[Stillinger-Weber (force field)] Cd2Hg2S5Zn in I-4m2, #119, -1.5% biaxial strain in the (001) plane: lowest optical phonon at the zone centre (negative if imaginary) = 42.45 cm⁻¹
[HSE06 hybrid DFT] AsBa3BiOSr in Imm2, #44: volume = 33.9 Å³ per atom
[DFT (PBEsol)] cubic spinel cadmium indate, +1% uniaxial strain along [001]: lowest optical phonon at the zone centre (negative if imaginary) = 81.66 cm⁻¹
[PBEsol+D3(BJ)] B2HgN8Si8 in P-3m1, #164: calculated band gap = 0.00 eV
[PET-MAD-S 1.6 (machine-learned potential)] Hg4S2SeTe in I-42m (remark: without LO-TO splitting): highest zone-center phonon frequency = 247 cm⁻¹
[DFT (PBEsol)] Al3CoTa2 in R-3m, #166, +1% uniaxial strain along [11-20]: density of states within about 0.2 eV of the Fermi level = 0.788 states/eV per atom, energy relative to the unstrained cell = 1.252 meV/atom, uniaxial stress, positive in tension = 2.729 GPa
[DFT (PBEsol)] GaIr3Y2 in R-3m, #166: lowest optical phonon at the zone centre (negative if imaginary) = 55.33 cm⁻¹, resistivity from phonons at 300 K (in the basal plane) = 49.50 μΩ cm, resistivity from phonons at 300 K (along c) = 21.73 μΩ cm, electron-phonon coupling constant λ = 0.455, electrons' mean free path at 300 K = 4.626 nm
[r2SCAN meta-GGA] defect chalcopyrite zinc thiogallate: calculated band gap = 2.94 eV
[HSE06 hybrid DFT] ordered Hg0.4Zn0.6S in R3m, #160, +1% uniaxial strain along [11-20] (remark: without LO-TO splitting): highest zone-center phonon frequency = 334 cm⁻¹
[HISS+SOC] zinc-blende InSb in F-43m: calculated smallest direct gap = 0.485 eV [experiment: band gap = 0.17 eV (ZnS type, 298 K)]
[PET-MAD-S 1.6 (machine-learned potential)] Ra2SrS3 in Immm: lowest optical phonon at the zone centre (negative if imaginary) = 61.09 cm⁻¹
[bond-order (force field)] ZnTe (zinc telluride) in F-43m, #216, +2.4% uniaxial strain along [001]: volume = 27.6 Å³ per atom [experiment: unstrained ZnTe (F-43m): volume = 28.08 Å³/atom (diffraction)]
[MACE-MPA-0+D3(BJ) (machine-learned potential)] Ag2TlBiI4Br2 in P1: formation energy = -0.71 eV per atom
[r2SCAN meta-GGA] CoIrRu2Sc2 in C2/m, #12: volume = 15.7 Å³ per atom
[DFT (PBEsol)] OSiTi4 in P2/m, #10: density of states within about 0.2 eV of the Fermi level = 0.951 states/eV per atom
[r2SCAN meta-GGA] BaLaZn4 in P6/mmm: lowest optical phonon at the zone centre (negative if imaginary) = 42.55 cm⁻¹
[r2SCAN meta-GGA] LaRhSi3 in Fmm2, #42: volume = 18.0 Å³ per atom
[PET-OMAD-S (machine-learned potential)] Ga3Ge4Zn in Imm2, #44 (remark: doubtful: it relaxed to a cell whose proportions differ from the given one's by over 8%): lowest optical phonon at the zone centre (negative if imaginary) = 28.67 cm⁻¹
[MACE-MPA-0 (machine-learned potential)] As2Co2Zr in I4/mmm, #139: volume = 14.9 Å³ per atom
[r²SCAN+SOC] Ag2AlZn2 in I4/mmm, #139: formation energy = 0.00 eV per atom
[r²SCAN+D3(BJ)] Be2Cd2SSe3 in Cm, #8: calculated smallest direct gap = 2.032 eV
[DFT (PBEsol)] Co2Cr in C2/m, #12, on the lattice of CrRh2: mean distance to the nearest neighbour = 2.600 Å, mean distance from the Co site to its 12 nearest neighbours = 2.629 Å
[rev-vdW-DF2] β-strontium cyanamide in R-3m, #166, at 4 GPa: volume = 16.4 Å³ per atom [experiment: SrCN2 (R-3m) at ambient pressure: volume = 17.12 Å³/atom (293 K, diffraction)]
[DFT (PBEsol)] CaCu2Zn3 in P6/mmm: resistivity times mean free path, ρλ (along c) = 7.475 10⁻¹⁶ Ω m²
[DFT (PBEsol)] Nb3Ru2Mo in Amm2: lowest optical phonon at the zone centre (negative if imaginary) = 121.5 cm⁻¹, electron-phonon coupling constant λ = 0.642, electrons' mean free path at 300 K = 3.723 nm
[DFT-LDA] Al2BaBi2O7 in R32, #155 (remark: doubtful: it includes the strain energy of another functional's geometry): formation energy = -2.48 eV per atom
[PBEsol+DMFT] Ge2H6Ni in P-3m1, #164: calculated band gap = 0.00 eV
[r2SCAN meta-GGA] WHfO4 in Imm2, on the lattice of WTiO4: calculated band gap = 0.00 eV
[r2SCAN meta-GGA] AuCuGeMnSe4 in I-4, #82: density = 6.175 g/cm³, mean distance to the nearest neighbour = 2.443 Å, lattice constant a = 5.779 Å, lattice constant c = 11.34 Å, mean distance from Cu to its 4 nearest neighbours = 2.396 Å, mean distance from Au to its 4 nearest neighbours = 2.590 Å
[r2SCAN meta-GGA] Co3CuNbTa in R3m, #160, -1.5% biaxial strain in the (0001) plane (remark: without LO-TO splitting): highest zone-center phonon frequency = 393 cm⁻¹
[HISS] CuV5 in Cmmm, #65: density of states within about 0.2 eV of the Fermi level = 0.556 states/eV per atom
[r2SCAN meta-GGA] As5Nb6P in P-62m, #189: density = 7.686 g/cm³, mean distance to the nearest neighbour = 2.595 Å, lattice constant a = 5.914 Å, lattice constant c = 6.870 Å, mean distance from the Nb site to its 6 nearest neighbours = 2.615 Å